DFT results

r²SCAN+rVV10 predicts that K1 Na1 O6 V2 (space group C2/c, monoclinic) has a V/N of 14.5 Å³ per atom. Experiment gives it a volume of 15.07 Å³/atom (296 K, diffraction).
r2SCAN predicts that ZrNi4As2 (space group P42/mnm) has a magnetization M of 0.08 μB per atom.
r²SCAN+rVV10 gives Ca1 Mo3 N6 (space group P6₃/mcm, hexagonal) a crystallographic density Dx of 5.25 g/cm3, an energy above the lowest-energy combination of other phases of 345 meV/atom, an E_coh of 5.31 eV atom⁻¹ and a density of states at the Fermi level of 0.73 per eV per atom.
PBEsol gives Ti2Ta5Ga3C4 (space group Pmma) a V/N of 13.4 Å³ per atom.
PBE predicts that T′-phase Nd₂CuO₄ (remark: 4f moments left out) has a magnetization M of 0.00 μB per atom.
PBE gives As3 Li7 Pt2 (space group P3m1, trigonal) a crystallographic density Dx of 6.50 g/cm3, an energy above the lowest-energy combination of other phases of 20 meV/atom, an E_coh of 3.26 eV atom⁻¹ and a density of states at the Fermi level of 0.25 per eV per atom.
r²SCAN+U gives LiVCl3 (space group R3c) a crystallographic density Dx of 2.77 g/cm3.
r2SCAN gives As2 Ca2 Cu1 Pd1 (space group P6̄m2, hexagonal) an E_f of -1.00 eV atom⁻¹.
r2SCAN predicts that Al1 Be1 C2 Lu1 (space group P3m1, trigonal) has an E_f of -0.50 eV atom⁻¹.
r2SCAN predicts that Bi1 Pb1 Pt3 S2 (space group R3̄m, rhombohedral) has a magnetization M of 0.00 μB per atom.
r2SCAN predicts that Ag1 Cu1 La2 Sb4 (space group P4̄m2, tetragonal) has a V/N of 26.1 Å³ per atom.
r2SCAN gives Ba2 Co1 F6 (space group Fm3̄m, cubic) a magnetization M of 0.00 μB per atom.
r²SCAN+U predicts that Ba1 Fe3 O12 Ti4 (space group Im3̄, cubic) has a V/N of 10.8 Å³ per atom.
r2SCAN predicts that Pd2 Sb1 (space group P6̄2m, hexagonal) has a magnetization M of 0.00 μB per atom.
r²SCAN+U predicts that Al1 Li1 O6 V4 (space group C2, monoclinic) has a V/N of 9.4 Å³ per atom.
r2SCAN gives TlAgF6 (space group P-1) a V/N of 13.6 Å³ per atom.
r2SCAN predicts that BiSc2ZrO4 (space group P4/mmm) has a crystallographic density Dx of 6.40 g/cm3, an energy above the lowest-energy combination of other phases of 70 meV/atom, an E_coh of 6.53 eV atom⁻¹ and a density of states at the Fermi level of 0.07 per eV per atom.
r2SCAN gives O19 Ta6 Th2 (space group P6₃/mcm, hexagonal) a magnetization M of 0.00 μB per atom.
r2SCAN gives Ca1 Cd1 Pb1 Sr1 (space group F4̄3m, cubic) an incompressibility of 33 GPa.
PBEsol, harmonic gives delafossite CuRhO2 (space group R-3m) a lowest Γ-point optical phonon frequency (PBEsol, negative if imaginary) of 138 cm^-1, a highest zone-centre vibrational frequency in PBEsol neglecting LO–TO splitting of 686 cm^-1, a lowest phonon frequency at cell-doubling q-points (PBEsol, negative if imaginary) of 43 cm^-1, a most negative phonon frequency (PBEsol, 0 if no imaginary modes) of 0 cm^-1, a PBEsol highest phonon frequency ω_max of 704 cm^-1 and a mean vibrational frequency calculated with the PBEsol functional of 370 cm^-1.
PBE gives NaCr3Se5 (space group Cm) a V/N of 21.1 Å³ per atom.
r²SCAN+D4 gives half-Heusler ScPtBi a V/N of 22.5 Å³ per atom.
a test of r²SCAN's magnetic order (no splitting calculated) gives BaMnRuH6 (space group Cc) a mean AM spin splitting at the HSE06 level of 0.000 eV.
r²SCAN+U gives Cs2LiMnCl6 (space group I4/mmm) a crystallographic density Dx of 3.34 g/cm3 and an energy above the lowest-energy combination of other phases of 11 meV/atom.